Compound & Space group & Case & Functional & Remark & Result & experiment \\
\hline
tetragonal BeCuO2 & I-42d, #122 & - & MACE-MPA-0 (machine-learned potential) & - & formation energy from the elements -1.65 eV/atom & - \\
In2S3 & - & two-dimensional structure & HSEsol & - & computed band-gap energy 2.65 eV & - \\
Ga7P2As5 & R3m & - & PET-OMAD-S (machine-learned potential) & - & elastic constant C44 33.23 GPa; ν (Hill average) 0.260; Vickers hardness (empirical model) 5.810 GPa; longitudinal sound velocity vl (polycrystalline) 4.871 km s⁻¹; speed of sound (shear waves, polycrystal) 2.774 km s⁻¹; Debye temperature from elastic constants 327.9 K & - \\
Ga3P3H2 & - & sheet & HSE06@PBE & doubtful & E_vac − E_VBM 3.99 eV & - \\
orthorhombic TiMoN2 & Pmm2, #25 & - & DFT-PBEsol & without LO-TO splitting & highest Γ-point phonon frequency 629 1/cm & - \\
tetragonal ordered Ga0.5Al0.5N & P4/mmm, #123 & - & PET-MAD-S 1.6+D3(BJ) (machine-learned potential) & without LO-TO splitting & highest Γ-point phonon frequency 666 1/cm & - \\
FeSnP2O8 & P21/m & - & PBE+U & - & cell parameter a 5.021 Å; cell parameter along the b axis 6.063 Å; cell length c 10.09 Å; conventional unit cell angle β 91.00 deg & - \\
monoclinic W4Nb3 & C2/m, #12 & - & DFT-PBEsol & - & mean distance between the niobium site and the 8 closest atoms 2.770 Å & - \\
trigonal Li2F & P-3m1, #164 & on the lattice of Ag2F & PBE+SOC & - & density of states N(E) averaged over approximately EF ± 0.2 eV 0.141 states/eV per atom & - \\
trigonal ZrSiC2 & P3m1, #156 & - & revTPSS & - & orientationally averaged effective hole mass (harmonic average) 0.772 mₑ & - \\
hexagonal Hf3P2S3 & P-62m, #189 & - & DFT-PBEsol & - & cell parameter a 7.023 Å; cell length c 3.499 Å; calculated density 7.707 g cm⁻³; mean distance to the closest neighbouring atom 2.537 Å & - \\
tetragonal LaTaO4 & P-4m2, #115 & - & MACE-MPA-0 (machine-learned potential) & - & mean atomic volume 12.6 Å^3/atom & LaTaO4 (Cmc21): volume = 13.70 Å³/atom (diffraction) \\
Cd2ZnTe3 & P3m1 & - & GW (G0W0@PBE) & - & computed lowest direct band-gap energy E_dir 1.185 eV & - \\
monoclinic Na5InGe2 & P21/m, #11 & +0.8% uniaxial strain along [100] & MACE-MPA-0 (machine-learned potential) & - & E_strained − E_unstrained 0.128 meV per atom; stress along the uniaxial loading direction (positive for tension) 0.179 GPa & - \\
Ta5Pt3Si8 & Pm & - & DFT-r2SCAN & - & density of states N(E) averaged over approximately EF ± 0.4 eV 0.355 states/eV per atom & - \\
BaRh2 & Fd-3m & - & DFT-r2SCAN & - & density of states N(E) averaged over approximately EF ± 0.2 eV 1.140 states/eV per atom; VRH shear modulus G 31.42 GPa; E_Hill 85.62 GPa; elastic constant C11 141.3 GPa; elastic constant C12 84.87 GPa; elastic constant C44 33.77 GPa & - \\
trigonal ordered InTe0.5Se0.25S0.25 & P3m1, #156 & - & PBE+D3(BJ) & - & elastic constant C44 6.94 GPa; ν (Hill average) 0.294 & - \\
Sn2S3Se & Pm & +3% biaxial strain in the (100) plane & PBE+D3(BJ) & - & orientationally averaged effective hole mass (harmonic average) 0.488 mₑ; E_strained − E_unstrained 16.17 meV per atom; average in-plane normal stress (+ tensile, − compressive) 3.617 GPa & - \\
rhombohedral ordered In0.5Al0.5P & R3m, #160 & - & DFT-r2SCAN & - & effective mass of electrons 0.36 mₑ & - \\
hexagonal Ti6SeS5 & P-6m2, #187 & -0.75% biaxial strain in the (0001) plane & PW91 & - & density of states N(E) averaged over approximately EF ± 0.4 eV 0.535 states/eV per atom & - \\
tetragonal RuMoSi4 & P4/mmm, #123 & - & DFT-PBEsol & - & formation energy from the elements -0.28 eV/atom & - \\
orthorhombic MoCo2Ni & Pmm2, #25 & - & RPBE & - & magnetic moment per atom 0.57 μB per atom & - \\
trigonal MoVS2Se2 & P3m1, #156 & - & DFT (LDA) & - & magnetic moment per atom 0.00 μB per atom & - \\
zinc-blende GaSb & F-43m, #216 & - & PBE+D3 & - & Vickers hardness (empirical model) 4.569 GPa; longitudinal sound velocity vl (polycrystalline) 4.056 km s⁻¹; speed of sound (shear waves, polycrystal) 2.374 km s⁻¹; Debye temperature from elastic constants 253.3 K & Knoop hardness = 448 kgf/mm² (single crystal), longitudinal speed of sound = 4.26 km/s (298 K), transverse speed of sound = 2.52 km/s, Debye temperature = 265 K \\
La2FeScO6 & P4/mmm & on the lattice of La2FeAlO6 & DFT (LDA) & - & mean distance to the closest neighbouring atom 2.002 Å; mean distance between the scandium site and the 6 closest atoms 1.906 Å & - \\
rhombohedral PtAuZn2Ge2 & R3m, #160 & - & PET-OMat-S (machine-learned potential) & - & bulk modulus 93 GPa & - \\
cubic ScNiP & F-43m, #216 & - & DFT (LDA) & - & ν (Hill average) 0.270; longitudinal sound velocity vl (polycrystalline) 7.274 km s⁻¹; speed of sound (shear waves, polycrystal) 4.081 km s⁻¹; Debye temperature from elastic constants 556.2 K & - \\
orthorhombic WMo2ReS8 & Pmm2, #25 & -1.2% uniaxial strain along [010] & GFN1-xTB (tight binding) & doubtful: it relaxed to a cell whose proportions differ from the given one's by over 8% & mean atomic volume 17.3 Å^3/atom & - \\
HfZrO4 & P21/m & +2% biaxial strain in the (001) plane, other dimensions held & HSE06@PBE & - & computed band-gap energy 6.22 eV & - \\
cubic ordered CsI0.5Br0.5 & Fm-3m, #225 & - & SevenNet-l3i5 (machine-learned potential) & without LO-TO splitting & highest Γ-point phonon frequency 55 1/cm & - \\
orthorhombic Sn & Cmcm, #63 & - & PET-OMAD-S (machine-learned potential) & without LO-TO splitting & highest Γ-point phonon frequency 192 1/cm & Sn (β-Sn, I41/amd): highest zone-centre phonon = 132.5 cm⁻¹ (Γ5 mode, neutron scattering) \\
trigonal ordered Ge0.5Si0.5C & P3m1, #156 & - & rSCAN & - & mean atomic volume 11.1 Å^3/atom & - \\